Task: estimate the LDA result for LaAgO2 [R-3m] (-1% uniaxial strain along [0001]).
Answer: volume 18.7 Å³/atom

Task: estimate the PBE+U result for Na5MnO4 [Pmn2_1].
Answer: volume 14.1 Å³/atom

Task: estimate the PBE result for ZnGeTi2O6 [R3] (-2% biaxial strain in the (0001) plane).
Answer: volume 11.3 Å³/atom

Task: estimate the PET-OMAD-S (machine-learned potential) result for Cd2B2O5 [P-1] (+0.5% biaxial strain in the (010) plane).
Answer: volume 11.7 Å³/atom
In the lab, unstrained Cd2B2O5 (P-1) shows a volume of 11.68 Å³/atom (293 K, diffraction).